Calculated properties

## CrCuO$_{2}$ (space group #166)
PBE0 results
remark: in its own antiferromagnetic order
magnetic moment per atom: 0.00 μ_B/atom

## Ni2MnGa (space group Fm-3m)
RPBE results
magnetic moment per atom: 1.06 μ_B/atom
expt.: saturation moment per atom 1.05 μB

## CuCa$_{2}$O$_{3}$ (space group #71)
r²SCAN+D3 results
remark: in its own antiferromagnetic order
magnetic moment per atom: 0.00 μ_B/atom

## TiB (space group #62)
r²SCAN+D3 results
magnetic moment per atom: 0.00 μ_B/atom

## skutterudite Fe$_{4}$CeP$_{12}$
PBE0 results
magnetic moment per atom: 0.00 μ_B/atom

## CeN (space group #225)
PBE0 results
magnetic moment per atom: 0.50 μ_B/atom

## Heusler Ni2HfAl (space group Fm-3m)
r²SCAN results
magnetic moment per atom: 0.00 μ_B/atom

## CdI2-type MnI$_{2}$
RPBE results
remark: in its own antiferromagnetic order
magnetic moment per atom: 0.00 μ_B/atom

## cubic LaH$_{2}$
PBE+D3 results
magnetic moment per atom: 0.00 μ_B/atom

## FeBaF$_{4}$ (space group #36)
r²SCAN results
remark: in its own antiferromagnetic order
magnetic moment per atom: 0.00 μ_B/atom

## B20 FeGe (space group #198)
MS2 results
remark: in its own antiferromagnetic order
magnetic moment per atom: 0.00 μ_B/atom
expt.: saturation moment per atom 0.5 μB (cubic B20)

## CoFe2O4 (space group Imma)
PBE+D3 results
remark: D3 may have made this false
magnetic moment per atom: 0.43 μ_B/atom
expt.: CoFe2O4 (spinel, Fd-3m): saturation moment per atom 0.521 μB (single crystal, 10 K, flux-grown bulk crystal, partially inverse spinel)

## EuBiW2O9 (space group Pnma)
r²SCAN+rVV10 results
magnetic moment per atom: 0.46 μ_B/atom

## hcp Tm
vdW-DF2 results
remark: 4f moments left out
magnetic moment per atom: 0.00 μ_B/atom
expt.: saturation moment per atom 7.12 μB (observed saturation moment)

## nichromite (Cr$_{2}$NiO$_{4}$)
r²SCAN+U results
remark: in its own antiferromagnetic order
magnetic moment per atom: 0.00 μ_B/atom
expt.: saturation moment per atom 0.043 μB (spinel)

## Fe$_{2}$BP$_{3}$O$_{12}$ (space group #176)
RPBE results
remark: in its own antiferromagnetic order
magnetic moment per atom: 0.00 μ_B/atom

## MnGeAs$_{2}$ (space group #122)
RPBE results
remark: in its own antiferromagnetic order
magnetic moment per atom: 0.00 μ_B/atom

## FeO (space group Fm-3m)
r²SCAN+D4 results
remark: in its own antiferromagnetic order
magnetic moment per atom: 0.00 μ_B/atom

## EuK$_{2}$SiSe$_{5}$ (space group #14)
vdW-DF3-opt2 results
remark: in its own antiferromagnetic order
magnetic moment per atom: 0.00 μ_B/atom

## Zr$_{5}$Ge$_{3}$ (space group #193)
B3LYP results
magnetic moment per atom: 0.00 μ_B/atom

## γ-Ni
HSE06 results
magnetic moment per atom: 0.92 μ_B/atom
expt.: saturation moment per atom 0.616 μB (fcc, ground state, T = 0)

## ZnMn2O4 (space group I41/amd)
vdW-DF3-opt2 results
remark: in its own antiferromagnetic order
magnetic moment per atom: 0.00 μ_B/atom

## tetragonal RhTi
r²SCAN results
remark: in its own antiferromagnetic order
magnetic moment per atom: 0.00 μ_B/atom

## Ba2BiFeS5 (space group Pnma)
RPBE results
remark: in its own antiferromagnetic order
magnetic moment per atom: 0.00 μ_B/atom

## tetragonal V$_{5}$Si$_{3}$
RPBE results
magnetic moment per atom: 0.00 μ_B/atom

## 1T-TiTe2 (space group P-3m1)
HSEsol results
magnetic moment per atom: 0.00 μ_B/atom

## Ni$_{12}$Yb$_{2}$P$_{7}$ (space group #174)
HSE06+D3 results
magnetic moment per atom: 0.10 μ_B/atom

## CoGa3 (space group P42/mnm)
revPBE+D3 results
magnetic moment per atom: 0.00 μ_B/atom

## PtCe (space group #63)
r²SCAN+D3 results
magnetic moment per atom: 0.52 μ_B/atom

## Cu$_{12}$Sb$_{4}$S$_{13}$ tetrahedrite
LAK results
magnetic moment per atom: 0.07 μ_B/atom

## L12 AlZr$_{3}$
PBE0 results
magnetic moment per atom: 0.00 μ_B/atom

## cubic Laves phase Rh$_{2}$Gd
BLYP results
magnetic moment per atom: 2.33 μ_B/atom
expt.: saturation moment per atom 2.343 μB (magnetisation in fields up to 50 kOe)